{"compound": "RuIn3", "space_group": "P42/mnm", "method": "BEEF-vdW", "unit cell dimension a [angstrom]": 7.138, "c lattice constant [angstrom]": 7.403, "measured": "a = 6.995, c = 7.236 Å (powder X-ray diffraction)"}
{"compound": "CsOH", "space_group": "Cmc21", "method": "BEEF-vdW", "unit cell dimension a [angstrom]": 4.540, "lattice parameter b [angstrom]": 13.164, "c lattice constant [angstrom]": 4.611}
{"compound": "La3Ni", "space_group": "Pnma", "method": "DFT (LDA)", "unit cell dimension a [angstrom]": 6.906, "lattice parameter b [angstrom]": 9.849, "c lattice constant [angstrom]": 6.352}
{"compound": "barium pentatitanate (BaTi5O11)", "space_group": "P2_1/c", "method": "r²SCAN0", "unit cell dimension a [angstrom]": 7.495, "lattice parameter b [angstrom]": 13.997, "c lattice constant [angstrom]": 9.887, "β angle [°]": 130.26}
{"compound": "Cs2Hg6S7", "space_group": "P4_2nm", "method": "r²SCAN0", "unit cell dimension a [angstrom]": 14.083, "c lattice constant [angstrom]": 4.189, "measured": "a = 13.958, c = 4.159 Å (tetragonal)"}
{"compound": "CdI2-type titanium ditelluride", "method": "revTPSS", "unit cell dimension a [angstrom]": 3.722, "c lattice constant [angstrom]": 6.594, "measured": "a = 3.763, c = 6.529 Å"}
{"compound": "vacancy-ordered double perovskite rubidium hexabromotellurate", "method": "B3LYP", "unit cell dimension a [angstrom]": 11.263, "measured": "a = 10.774 Å (synchrotron powder X-ray diffraction)"}
{"compound": "Ni2MnGa", "space_group": "Fm-3m", "method": "PBE+D3", "unit cell dimension a [angstrom]": 5.739, "measured": "a = 5.824 Å (polycrystal, 295 K, powder X-ray diffraction)"}